Computed values

Compound  Space group  Theory  Remark  Result  measured
monoclinic potassium ferricyanide  -  r²SCAN  -  linear pressure coefficient of E$_g$ -28.3 meV/GPa; calculated bandgap volume deformation potential α$_V$ 0.52 eV; calculated V(∂E$_g$^dir/∂V) 0.52 eV; log-log slope of magnetic moment versus volume 0.01; bulk modulus (K) 18.6 GPa  -
Cs2ZnO2  P21/c  r²SCAN  -  linear pressure coefficient of E$_g$ 122 meV/GPa; calculated bandgap volume deformation potential α$_V$ -3.73 eV; calculated V(∂E$_g$^dir/∂V) -3.74 eV; bulk modulus (K) 30.5 GPa  -
tetragonal CdGeN$_2$ (cadmium germanium nitride)  I-42d  r²SCAN  -  linear pressure coefficient of E$_g$ 30.0 meV/GPa; calculated bandgap volume deformation potential α$_V$ -4.87 eV; calculated V(∂E$_g$^dir/∂V) -4.87 eV; bulk modulus (K) 162 GPa  -
Na2MgSn  P63/mmc  r²SCAN  -  linear pressure coefficient of E$_g$ -29.8 meV/GPa; calculated bandgap volume deformation potential α$_V$ 0.74 eV; calculated V(∂E$_g$^dir/∂V) -3.07 eV; bulk modulus (K) 24.7 GPa  -
schafarzikite-type MnSb$_2$O$_4$  -  r²SCAN+U  -  linear pressure coefficient of E$_g$ -31.1 meV/GPa; calculated bandgap volume deformation potential α$_V$ 1.47 eV; calculated V(∂E$_g$^dir/∂V) 1.41 eV; log-log slope of magnetic moment versus volume 0.06; bulk modulus (K) 47.2 GPa  -
trigonal YAgSe$_2$  P-3m1  r²SCAN  -  linear pressure coefficient of E$_g$ -64.1 meV/GPa; calculated bandgap volume deformation potential α$_V$ 3.91 eV; calculated V(∂E$_g$^dir/∂V) 3.88 eV; bulk modulus (K) 61.0 GPa  -
orthorhombic TlCoCl$_3$ (thallium cobalt trichloride)  Pbca  r²SCAN+U  -  linear pressure coefficient of E$_g$ -55.4 meV/GPa; calculated bandgap volume deformation potential α$_V$ 1.22 eV; calculated V(∂E$_g$^dir/∂V) 1.13 eV; log-log slope of magnetic moment versus volume 0.05; bulk modulus (K) 22.0 GPa  -
tetragonal ZnCN$_2$ (zinc cyanamide)  I-42d  r²SCAN  -  linear pressure coefficient of E$_g$ 35.3 meV/GPa; calculated bandgap volume deformation potential α$_V$ -2.05 eV; calculated V(∂E$_g$^dir/∂V) -1.88 eV; bulk modulus (K) 58.0 GPa  -
orthorhombic KCaBr$_3$ (potassium calcium bromide)  Pnma  r²SCAN+rVV10  -  linear pressure coefficient of E$_g$ 137 meV/GPa; calculated bandgap volume deformation potential α$_V$ -2.90 eV; calculated V(∂E$_g$^dir/∂V) -2.90 eV; bulk modulus (K) 21.1 GPa  -
monoclinic C$_6$H$_3$KN$_2$O$_4$  Cc  r²SCAN+rVV10  -  linear pressure coefficient of E$_g$ -69.4 meV/GPa; calculated bandgap volume deformation potential α$_V$ 1.46 eV; calculated V(∂E$_g$^dir/∂V) 1.42 eV; bulk modulus (K) 21.0 GPa  -
Dy2O3  Ia-3  r²SCAN  4f levels left out  linear pressure coefficient of E$_g$ 26.0 meV/GPa; calculated bandgap volume deformation potential α$_V$ -4.07 eV; calculated V(∂E$_g$^dir/∂V) -4.28 eV; bulk modulus (K) 156 GPa  bulk modulus 150.6 GPa (polycrystal, sonic resonance)
trigonal NiSbAsO$_6$  P-31c  r²SCAN+U  -  linear pressure coefficient of E$_g$ 29.3 meV/GPa; calculated bandgap volume deformation potential α$_V$ -4.39 eV; log-log slope of magnetic moment versus volume -0.02; bulk modulus (K) 150 GPa  -
monoclinic Na$_2$Fe(SO$_4$)$_2$·4H$_2$O  P2$_1$/c  r²SCAN+U  -  linear pressure coefficient of E$_g$ -28.2 meV/GPa; calculated bandgap volume deformation potential α$_V$ 1.04 eV; calculated V(∂E$_g$^dir/∂V) 1.01 eV; log-log slope of magnetic moment versus volume -0.01; bulk modulus (K) 36.9 GPa  -
monoclinic OsSbS  P2$_1$/c  r²SCAN  -  linear pressure coefficient of E$_g$ 9.0 meV/GPa; calculated bandgap volume deformation potential α$_V$ -1.44 eV; calculated V(∂E$_g$^dir/∂V) -2.87 eV; bulk modulus (K) 159 GPa  -
Li2Mn(SO4)2  P21/c  r²SCAN+U  -  linear pressure coefficient of E$_g$ -8.7 meV/GPa; calculated bandgap volume deformation potential α$_V$ 0.41 eV; calculated V(∂E$_g$^dir/∂V) -0.04 eV; log-log slope of magnetic moment versus volume 0.01; bulk modulus (K) 47.8 GPa  -
monoclinic Rb$_2$CaThSe$_4$  P2/m  r²SCAN+rVV10  -  linear pressure coefficient of E$_g$ -35.4 meV/GPa; calculated bandgap volume deformation potential α$_V$ 1.30 eV; calculated V(∂E$_g$^dir/∂V) 1.67 eV; bulk modulus (K) 36.6 GPa  -
rhombohedral Y$_2$ZnNiO$_6$  R-3  r²SCAN+U  -  linear pressure coefficient of E$_g$ 4.0 meV/GPa; calculated bandgap volume deformation potential α$_V$ -0.67 eV; calculated V(∂E$_g$^dir/∂V) -0.92 eV; bulk modulus (K) 168 GPa  -
monoclinic CuMgP$_2$O$_7$  C2  r²SCAN  -  linear pressure coefficient of E$_g$ -7.1 meV/GPa; calculated bandgap volume deformation potential α$_V$ 0.81 eV; calculated V(∂E$_g$^dir/∂V) 0.81 eV; log-log slope of magnetic moment versus volume 0.02; bulk modulus (K) 114 GPa  -
CaY2F8  Cm  r²SCAN  -  linear pressure coefficient of E$_g$ 34.6 meV/GPa; calculated bandgap volume deformation potential α$_V$ -2.68 eV; calculated V(∂E$_g$^dir/∂V) -1.56 eV; bulk modulus (K) 77.5 GPa  -
monoclinic BaBiF$_5$  C2/c  r²SCAN  -  linear pressure coefficient of E$_g$ 18.0 meV/GPa; calculated bandgap volume deformation potential α$_V$ -1.26 eV; calculated V(∂E$_g$^dir/∂V) -1.25 eV; bulk modulus (K) 69.7 GPa  -
AgNiRuF6  P-31c  r²SCAN+U  -  linear pressure coefficient of E$_g$ -27.5 meV/GPa; calculated bandgap volume deformation potential α$_V$ 1.44 eV; calculated V(∂E$_g$^dir/∂V) 1.44 eV; log-log slope of magnetic moment versus volume 0.02; bulk modulus (K) 52.5 GPa  -
orthorhombic PbHoCuSe$_3$  Pnma  r²SCAN  4f levels left out  linear pressure coefficient of E$_g$ -8.5 meV/GPa; calculated bandgap volume deformation potential α$_V$ 0.45 eV; calculated V(∂E$_g$^dir/∂V) -0.67 eV; bulk modulus (K) 52.9 GPa  -
orthorhombic Sr$_2$BiMnS$_5$  Cmc2$_1$  r²SCAN  -  linear pressure coefficient of E$_g$ -19.4 meV/GPa; calculated bandgap volume deformation potential α$_V$ 0.90 eV; calculated V(∂E$_g$^dir/∂V) 0.88 eV; log-log slope of magnetic moment versus volume 0.13; bulk modulus (K) 46.2 GPa  -
HgZn3S4  P-43m  r²SCAN  -  linear pressure coefficient of E$_g$ 46.3 meV/GPa; calculated bandgap volume deformation potential α$_V$ -3.39 eV; calculated V(∂E$_g$^dir/∂V) -3.39 eV; bulk modulus (K) 73.2 GPa  -